ordered In₀.₅GaAl₀.₅O₃ [R3] | DFT (PBE) (remark: doubtful: it includes the strain energy of another functional's geometry) | formation energy: -2.00 eV/atom
titanium orthosilicate [Pmma], +0.75% isotropic strain within the (001) plane | rigid-ion Morse (force field) | energy relative to the unstrained cell: 0.643 meV/atom | mean in-plane stress, positive in tension: 0.690 GPa
AlGa₂P₃ [Cmc2₁], Cmc21 ordering, 33% unlike pairs | DFT (PBE) | volume: 21.2 Å³/atom
NiMn₃P₂ [Pmc2₁] | DFT (PBE) | formation energy: -0.54 eV/atom
ordered AlAs₀.₅Sb₀.₅ [R3m] | PET-OMat-S (machine-learned potential) | formation energy: -0.28 eV/atom
CsCl-type DyMg | MACE-MPA-0 (machine-learned potential) (remark: without LO-TO splitting) | highest zone-center phonon frequency: 204 cm-1
Pu2C3-type yttrium sesquicarbide, +0.75% isotropic strain within the (001) plane | DFT-LDA | calculated band gap: 0.00 eV; vs experiment: unstrained Y2C3 (I-43d): band gap 0 eV (a metal, no gap)
AlZr₅SiC₃ [R3m] | vdW-DF-C09 | formation energy: -0.89 eV/atom
Ba3ZnP2S [P4/mmm] | PBE+D3(BJ) | volume: 32.6 Å³/atom
ordered Si₀.₅Ge₀.₅ [Pmma], +1% biaxial strain in (001), no Poisson relaxation | DFT (PBE) | mean distance to the nearest neighbour: 2.421 Å | shortest distance from Si to its first shell of neighbours: 2.401 Å | longest distance from Si to its first shell of neighbours: 2.440 Å
VHfO₄ [P2₁], +3% biaxial strain in (010), no Poisson relaxation | DFT (PBEsol) | net magnetic moment: 0.17 μB/atom
ordered AlTe₀.₅Se₀.₂₅S₀.₂₅ [P3m1], at 1 gigapascals | PBE+D3(BJ) | lattice constant a: 3.835 Å | lattice constant c: 16.14 Å | density: 3.829 g/cm³ | mean distance to the nearest neighbour: 2.505 Å | shortest distance from Te to its first shell of neighbours: 2.614 Å | longest distance from Te to its first shell of neighbours: 2.614 Å
CdSnSbBi [R3m], +1.5% isotropic strain within the (0001) plane | DFT (PBEsol) | lattice constant a: 4.762 Å | lattice constant c: 22.14 Å | density: 6.437 g/cm³ | mean distance to the nearest neighbour: 2.840 Å | shortest distance from Cd to its first shell of neighbours: 2.771 Å | longest distance from Cd to its first shell of neighbours: 3.013 Å
Ni3Cu3Al2 [R3m], at 3 GPa | PET-OMat-S (machine-learned potential) | volume: 11.6 Å³/atom
SnSi₅ [Imm2], -3% isotropic strain within the (001) plane | DFT (PBEsol) | energy relative to the unstrained cell: 18.73 meV/atom | mean in-plane stress, positive in tension: -4.544 GPa
Fe₂HF [P4̄m2], at 6 gigapascals | DFT (PBE) | lattice constant a: 2.584 Å | lattice constant c: 5.510 Å | density: 5.944 g/cm³ | mean distance to the nearest neighbour: 1.784 Å | mean distance from the Fe site to its 2 nearest neighbours: 1.667 Å
SiC [Fmmm] | DFT (PBEsol) | volume: 11.3 Å³/atom; vs experiment: SiC (51-layer polytype, R3m): volume 10.34 Å³/atom (diffraction)
SnHfSrBaO₆ [Pmmm], uniaxial strain ε = +0.8% along [010] | r2SCAN+SOC (remark: doubtful) | hole mass (harmonic mean over directions): 1.216 m_e
ordered Sn₀.₂₅Si₀.₇₅O₂ [Fmm2], fixed GeSi₃O₈ cell | DFT (PBE) | mean distance to the nearest neighbour: 1.624 Å | mean distance from the Sn site to its 4 nearest neighbours: 1.895 Å
GaAg₆Sb [Pmm2] | r2SCAN meta-GGA | density of states within about 0.2 eV of the Fermi level: 0.268 states/eV per atom
AgBP₂S₆, sheet | DFT (PBEsol) | hole mass (harmonic mean over directions): 0.810 m_e
GaAuRb₂H₆ [Fm3̄m] | DFT (PBEsol) | volume: 12.7 Å³/atom
gallium(II) sulfide, sheet | HSE03 | calculated band gap: 3.09 eV
Sn₄NiRb₃ [Pmmn] | DFT (PBE) | lattice constant a: 7.398 Å | lattice constant b: 13.77 Å | lattice constant c: 6.155 Å
ZrLa₂BaO₆ [P2₁/c], uniaxial strain ε = -2% along [010] | DFT (PBEsol) (remark: doubtful) | hole mass (harmonic mean over directions): 3.029 m_e
PdCo7 [Fmmm] | r2SCAN meta-GGA (remark: doubtful: it includes the strain energy of another functional's geometry) | formation energy: 0.03 eV/atom
CdIn2Se2Te2 [C2] | DFT (PBE) | volume: 33.9 Å³/atom
ordered Mg₀.₅Zn₀.₅O [Pmmn], -1% isotropic strain within the (010) plane | rigid-ion Morse (force field) | volume: 9.2 Å³/atom
Y2InGaO6 [P-6m2], -2% biaxial strain in the (0001) plane | MACE-MPA-0 (machine-learned potential) | volume: 13.5 Å³/atom
ordered Cs₀.₂₅Rb₀.₇₅Au [P4/mmm], P4/mmm ordering, 33% unlike pairs | r2SCAN meta-GGA | density: 6.853 g/cm³ | mean distance to the nearest neighbour: 3.552 Å
ordered WSe₁.₅Te₀.₅, sheet | r2SCAN+SOC | mean electron effective mass: 0.45 m_e
ordered Rb₀.₅Li₀.₅Au [P4/mmm], at 8 gigapascals | PET-MAD-S 1.6 (machine-learned potential) | volume: 19.2 Å³/atom